First-principles data

With PBE, we obtain for Ti7Nb2 (P-6m2) a volume of 17 Å3/atom.

Calculations on FeB-type titanium monosilicide (#62) with PET-OMAD-S (machine-learned potential) yield a volume of 15 Å3/atom.

With PBEsol, we obtain for the Ir-Cu-Al compound IrCu2Al3 (#42) a volume of 14 Å3/atom.

Calculations on ZrRuGe2Si2 (#5) with PBEsol yield a shortest Zr–X distance (X in the first shell) of 2.637 Å and a longest center-to-vertex distance in the Zr coordination polyhedron of 2.827 Å.

With HSE06@PBE, we obtain for Lu2InGaO6 (lutetium indium gallium oxide) (#187) a calculated bandgap energy of 3.7 eV.

With GFN1-xTB (tight binding), we obtain for Ge9Si7 (#6) ((100) biaxial strain, ε = +2.4%) a volume of 24 Å3/atom.

Calculations on MgZnO2 (magnesium zinc oxide) (#59) with GW (G0W0 from PBEsol) yield a calculated bandgap energy of 4.3 eV. When MgZnO2 (alloy, P63mc) is measured, the band gap is 4.5 eV (film).

Calculations on the Pt-Hg compound Pt3Hg (#221) ((111) biaxial strain, ε = +0.8%) with r2SCAN yield a lowest zone-center optical phonon frequency (negative if imaginary) of 91.90 1/cm.

With LAK, we obtain for TiPt3Si4 (Pm) a ΔH_f of -0.5 eV atom⁻¹.

Calculations on elemental sulfur (#152) with HSE06 yield a calculated minimum direct band gap of 3.282 eV.

Calculations on Bi2Te3 (R-3m) with LAK yield a calculated minimum direct band gap of 0.570 eV. Experimentally, Bi2Te3 (R-3m) has a smallest direct gap of 0.18 eV.

Calculations on westerveldite (iron monoarsenide) (at p = 10 GPa) with CHGNet 0.3.0 (machine-learned potential) yield a volume of 12 Å3/atom. Experimentally, FeAs (Pnma) at ambient pressure has a volume of 13.81 Å³/atom (diffraction).